At the HSE06 hybrid DFT level, HfIr5Al4 (P4/mmm) shows a density of states within about 0.2 eV of the Fermi level of 0.137 states/eV per atom.
At the r²SCAN+rVV10 level, MgZnO2 (P4/nmm) shows a volume of 9.4 Å³/atom.
In the lab, SrTiO3 (I4/mcm) shows a band gap of 3.2 eV (single crystal, 4.2 K, spectroscopic ellipsometry). At the HSE06 hybrid DFT level, tetragonal SrTiO3 (I4/mcm) shows a theoretical widest gap near the Fermi level of 3.456 eV and a theoretical gap between filled and empty levels of 3.456 eV.
At the r²SCAN+rVV10 level, the (100) surface of NbNiGe (Pnma) (12.5 Å film) shows a work function of 4.87 eV.
According to PBEsol+SOC, the point defect Mn<sub>Nb</sub> in rhombohedral NbKO<sub>3</sub> (sublattice concentration 1/7) has a largest spin moment on one atom of 2.562 μB and a largest orbital moment on one atom, in size of 0.028 μB.
At the HSE06 hybrid DFT level, the (100) facet of AlZn<sub>2</sub>Cu (Pmmn) (6.4 Å thick film) (remark: doubtful) shows a work function of 4.52 eV.
At the SCAN+rVV10 level, the point defect Zr<sub>Ta</sub> (site 1 of 2) in MoWTaP<sub>3</sub> (P-6m2) (sublattice concentration 1/6) (remark: doubtful: it includes the strain energy of another functional's geometry) shows a substitution energy of -0.84 eV.
According to EV93, the (110) surface of NbPtSi (Pnma) (4.9 Å film) has a work function of 4.22 eV.
According to r²SCAN+D3(BJ), a sheet of CuAsO2 (P-1) (3 layers) has a cleavage energy of 0.46 J/m2.
Experimentally, bulk LaI3 (Cmcm) has a band gap of 3.3 eV. At the HSE06+D3(BJ) level, a 2D sheet of LaI<sub>3</sub> (Cmcm) (3 monolayers) shows a theoretical band gap of 2.78 eV.
At the PET-OMAD-S (machine-learned potential) level, a neutral Zn vacancy in CaAg2Zn2 (I4/mmm) (25-atom cell, from the pure elements) shows a formation energy of 0.87 eV.
At the SG4 level, a neutral H interstitial in Hf3Ti2Se9Te (P3m1) (45-atom cell, from the pure elements) (remark: doubtful: it includes the strain energy of another functional's geometry) shows a formation energy of 0.60 eV.
According to DFT-LDA, As<sub>2</sub>Te<sub>2</sub>S (C2/m) (remark: doubtful: the gap is so narrow that the bands may be crossed or inverted) has a theoretical band gap of 0.09 eV.
According to r²SCAN+rVV10, SnAt<sub>2</sub> (P6<sub>3</sub>mc) has a formation energy of -0.63 eV/atom.
According to r2SCAN meta-GGA, AgMo<sub>3</sub> (Cmmm) has a lattice constant a of 3.187 Å, a lattice constant b of 4.387 Å and a lattice constant c of 9.152 Å.
At the HISS level, GaNi<sub>2</sub>Ca<sub>2</sub>C (Immm) shows a density of states within about 0.4 eV of the Fermi level of 0.272 states/eV per atom.
According to r2SCAN meta-GGA, Ge substituting for Ga (site 1 of 3) in Y2AuZn3Ga4 (C222) (1 in 12) has a substitution energy of 0.41 eV.
According to DFT (PBEsol), the point defect S<sub>Te</sub> in Pd<sub>7</sub>MgAs<sub>2</sub>Te<sub>2</sub> (I4/mmm) (sublattice concentration 1/4) has a density of states within about 0.4 eV of the Fermi level of 0.416 states/eV per atom.
At the DFT (PBEsol) level, the neutral point defect V<sub>N</sub> (site 1 of 3) in In<sub>4</sub>N<sub>3</sub>P (Pm) (32-atom supercell, referenced to the pure elements) shows a formation energy of 0.85 eV.
At the r2SCAN meta-GGA level, ZrAuCu2Ni2 (Imm2) shows a density of 11.00 g/cm³, a mean distance to the nearest neighbour of 2.540 Å, a lattice constant a of 4.847 Å, a lattice constant b of 4.878 Å, a lattice constant c of 6.803 Å and a mean distance from Cu to its 6 nearest neighbours of 2.420 Å.
According to BLYP, the (101) facet of Hf<sub>4</sub>SiP (P4/mcc) (8.1 Å thick film) has a density of states within about 0.2 eV of the Fermi level of 0.698 states/eV per atom.
At the mBEEF level, the neutral point defect Ta<sub>i</sub> in Mo<sub>2</sub>Ta<sub>2</sub>Se<sub>5</sub>Te<sub>3</sub> (P3m1) (36-atom simulation cell) (remark: doubtful: the cells may differ in a second way, such as a distortion that only some of them made, so their differences needn't come from the stated change) shows a density of states within about 0.4 eV of the Fermi level of 0.365 states/eV per atom, a net spin moment of the cell of 0.002 μB and a largest spin moment on one atom of 0.001 μB.
At the HSEsol level, Cu substituting for Pd (next to 2 Au and 10 Pd) in Pd7Au (Fm-3m) (1 in 28) shows a density of states within about 0.4 eV of the Fermi level of 1.054 states/eV per atom.
According to HSE06 hybrid DFT, the point defect Ti<sub>Ta</sub> in AlCoIrTa (P4mm) (sublattice concentration 1/8) has a density of states within about 0.4 eV of the Fermi level of 0.422 states/eV per atom.